Computed values

formula	symmetry	system	method	remark	result	expt.
LaAl3Te6	I422	-	r²SCAN	-	bulk modulus 26 GPa	-
Na<sub>4</sub>TeO<sub>5</sub>	P-1	-	r²SCAN+rVV10	-	net moment 0.0 μB per atom	-
Sr<sub>14</sub>Ni<sub>7</sub>O<sub>27</sub>	P3	neutral missing O atom	r²SCAN	-	change of the net moment by a vacancy 0.00 μB	-
MoTeSe	P-3m1	-	rev-vdW-DF2	-	volume 23 Å³ per atom	-
Nb<sub>6</sub>AgTe	Cmcm	-	r²SCAN	-	shear modulus 25 GPa; Young's modulus 71 GPa	-
V<sub>15</sub>OsB<sub>16</sub>	Pm	-	r²SCAN	-	density 6.48 g/cm³; energy above competing phases 18 meV/atom; cohesive energy 6.40 eV/atom; states at Fermi level 0.31 per eV per atom	-
Li4CdZnIn4Se4S6	P21/m	-	r²SCAN+rVV10	-	density 4.11 g/cm³; energy above competing phases 40 meV/atom; cohesive energy 3.47 eV/atom	-
(13-1)-oriented Cu<sub>2</sub>SiSe<sub>3</sub> surface	Cc	-	r²SCAN	may be polar	surface energy 0.4 J/m²	-
KAlHfSiN<sub>4</sub>	P2<sub>1</sub>/m	-	HSE06	-	calculated band gap 2.6 eV	-
AlB2-type ScB<sub>2</sub>	-	-	r²SCAN	-	shear modulus 204 GPa; Young's modulus 455 GPa	Young's modulus 480 GPa (experiment quoted from Levchenko et al.)
tetragonal LaVO<sub>4</sub>	I4<sub>1</sub>/amd	-	r²SCAN	-	density 4.62 g/cm³; energy above competing phases -172 meV/atom; cohesive energy 6.61 eV/atom	-
(102)-oriented Zn<sub>2</sub>GaPN<sub>4</sub> surface	I-4	-	DD-RSH-CAM, as a correction to r²SCAN+rVV10	-	electron affinity by DD-RSH-CAM 2.65 eV; ionisation energy by DD-RSH-CAM at the most stable face 7.17 eV	-